{"compound": "NaCr2F6", "space_group": "P1", "system": "element: Cr", "method": "r2SCAN+U+V (U and V by linear response)", "largest moment of an atom by r2SCAN+U+V [μB]": 3.17}
{"compound": "RbCuHfS3", "space_group": "Cmcm", "method": "PBE", "energy of formation [eV per atom]": -1.28}
{"compound": "Co9In2Ga8", "space_group": "I4/mmm", "method": "r2SCAN", "net moment [μB per atom]": 0.02}
{"compound": "ScPtCu", "space_group": "Pmma", "method": "r2SCAN", "theoretical band gap [eV]": 0.00}
{"compound": "LiBeN", "space_group": "Pnma", "method": "PBE", "shear modulus [GPa]": 123, "Young's modulus [GPa]": 288}
{"compound": "beta-chromium(III) arsenate", "method": "r2SCAN", "largest atomic moment [μB]": 2.38, "magnetisation [T]": 0.00, "lead of parallel spins over the best other order [meV per magnetic atom]": -1}
{"compound": "YReSi", "space_group": "Pnma", "method": "r2SCAN", "density [g/cm³]": 9.05, "energy above competing phases [meV/atom]": 86, "cohesive energy [eV/atom]": 6.00, "states at Fermi level [per eV per atom]": 0.25}
{"compound": "CuAl2-type Zr2Fe", "system": "no spin", "lab value": "Zr2Fe (I4/mcm): volume 19.01 Å³/atom (diffraction)", "method": "r2SCAN", "volume [Å³ per atom]": 18.6}
{"compound": "NbReO6", "space_group": "P2_1/m", "method": "r2SCAN+rVV10", "density [g/cm³]": 5.85, "energy above competing phases [meV/atom]": 62, "cohesive energy [eV/atom]": 6.13}
{"compound": "NaMnF4", "space_group": "C2/c", "system": "double counting: following, kelvin: 600", "method": "PBEsol+DMFT at 600 K, paramagnetic", "paramagnet's gap by DMFT [eV]": 3.9, "paramagnet's largest lasting local moment along one axis by DMFT [μB]": 3.9, "largest instantaneous local moment along one axis by DMFT [μB]": 3.98}
{"compound": "UO2(OH)2·H2O", "space_group": "C2/c", "method": "r2SCAN+rVV10", "net moment [μB per atom]": 0.00}
{"compound": "copper(II) tungstate", "space_group": "P2_1", "lab value": "CuWO4 (P-1): volume 11.10 Å³/atom (diffraction)", "method": "r2SCAN", "volume [Å³ per atom]": 11.4}